According to HSE06+D3, alpha-oxygen (at 1.5 GPa) has an a-axis lattice constant of 5.684 Å, a cell parameter along the b axis of 3.203 Å, a c lattice constant of 4.083 Å, a theoretical density of 1.701 g/cm3, a mean distance to the closest neighbouring atom of 1.208 Å and a d_min(O–first shell) of 1.208 Å. Measurements on O2 (α, C2/m) at ambient pressure find a density of 1.53 g/cm³ (crystallographic). According to DFT-PBEsol, HgSb2SeSCl2 (Cm) (-2% (100) biaxial strain) has a volume per atom of 26.2 Å³ per atom. According to LDA+U, La2UO6 (P-3m1) has a static dielectric constant ε_0 of 19.9. At the DFT-r2SCAN level, Rh2LaO6 (P-31m) (-1.2% (10-10) biaxial strain) shows a magnetization M of 0.33 μ_B/atom. At the DFT-r2SCAN level, Tl3KI4 (Cmmm) shows a calculated band gap of 2.67 eV. According to DD-r2SCANH, Li2SiS3 (Cmc21) has a calculated E_g^dir of 5.243 eV. At the DFT-PBEsol level, In3GaAs2Sb2 (Pmm2) shows a volume per atom of 29.9 Å³ per atom. At the r2SCAN+rVV10+SOC level, C9Fe3O9Te2 (P-1) (at 0.5 GPa) shows a volume per atom of 15.7 Å³ per atom. Experiment gives C9Fe3O9Te2 (P-1) at ambient pressure a volume of 17.23 Å³/atom (diffraction). At the DFT-HSE06 level, Ga2In2BAs5 (Cm) shows a d_min(In–first shell) of 2.572 Å and a longest In–X distance (X = first-shell neighbor) of 2.635 Å. According to DFT-PBEsol, V2MoSn (Ama2) (-1.5% biaxial strain in the (010) plane) has a volume per atom of 15.0 Å³ per atom. According to SevenNet-0 (machine-learned potential), NiCoFe2 (P4/mmm) has a volume per atom of 11.4 Å³ per atom. According to DFT-r2SCAN, aluminium monosulfide (Pnnm) has an electron effective mass of 1.28 m_e.